Computed values

SnCaN2 [#166] / DD-r2SCANH with spin-orbit coupling / calculated energy gap 3.18 eV; vs measured: band gap 2.3 eV (UV-vis diffuse reflectance)
Zn5Cu3Pt2Gd2 [#160] / r2SCAN+rVV10 / calculated energy gap 0.00 eV
Re3V3Si2B [#189] / r2SCAN / calculated energy gap 0.00 eV
CsRb4F5 [R-3m] / HSE06 / calculated energy gap 7.65 eV